Computed values

Within TM, Zr<sub>3</sub>TiSe<sub>2</sub>Te<sub>6</sub> [P2/m] (remark: doubtful: it includes the strain energy of another functional's geometry) is found to have an E<sub>form</sub> of -1.0 eV atom⁻¹.
Within r2SCAN+D3(BJ), Al<sub>2</sub>Se<sub>5</sub> [C2/m] (at p = 4.5 GPa) is found to have a CBM effective mass of 0.26 mₑ.
TiIr [Pm-3m] (at 4 GPa) was studied in SevenNet-0 (machine-learned potential), where its atomic volume equals 15 Å³ per atom. Experiment gives TiIr (P4/mmm) at ambient pressure a volume of 14.74 Å³/atom (diffraction).
Within EAM (force field), Co<sub>5</sub>Pd<sub>4</sub>Ni [P3m1] is found to have an arithmetic mean of the Voigt and Reuss shear moduli of 56.05 GPa, a VRH-averaged elastic modulus E of 151.7 GPa, a single-crystal elastic constant C11 of 263.3 GPa, a single-crystal elastic constant C12 of 154.6 GPa, a single-crystal elastic constant C13 of 115.4 GPa and a single-crystal elastic constant C33 of 261.4 GPa.
Mn5Pb2Al [I4/mmm] was studied in DFT-PBEsol, where its atomic volume equals 15 Å³ per atom.
Within DFT-PBEsol, dhcp Pd is found to have a single-crystal elastic constant C13 of 151.7 GPa, a single-crystal elastic constant C33 of 306.2 GPa, a single-crystal elastic constant C44 of 41.57 GPa, a Poisson's ratio ν<sub>H</sub> in the Hill approximation of 0.390, a polycrystalline longitudinal sound velocity of 4.730 km s⁻¹ and a polycrystalline transverse sound velocity of 2.008 km s⁻¹. In experiments on Pd (Fm-3m), the longitudinal speed of sound is 4.68 km/s (polycrystal) and the transverse speed of sound is 1932 m/s (polycrystal, 293 K). In experiments on Pd (fcc, Fm-3m), the Poisson's ratio is 0.394 (298 K, annealed).
Within DFT-HSE06, ScInO<sub>3</sub> [P2/m] is found to have an atomic volume of 20 Å³ per atom.
Zn<sub>3</sub>Cd<sub>2</sub>S<sub>2</sub>Te<sub>3</sub> [Cm] was studied in DFT-r2SCAN, where its atomic volume equals 27 Å³ per atom.
Mg<sub>5</sub>Ni<sub>3</sub>O<sub>8</sub> [R-3m] (ferromagnetic alignment) was studied in HLE16, where its calculated energy band gap equals 1.2 eV.
Y5AgIn4 [P4/mmm] was studied in DFT-r2SCAN, where its calculated energy band gap equals 0.0 eV.
Within SevenNet-0 (machine-learned potential), Tl<sub>3</sub>SeO<sub>4</sub>F [I4/mcm] is found to have a lowest zone-centre optic mode frequency (negative when imaginary) of -61.41 cm^-1.
Within MS1, Sc<sub>3</sub>TlO [Pm-3m] is found to have a density of states N(E) averaged over approximately E<sub>F</sub> ± 0.2 eV of 0.680 states/eV per atom.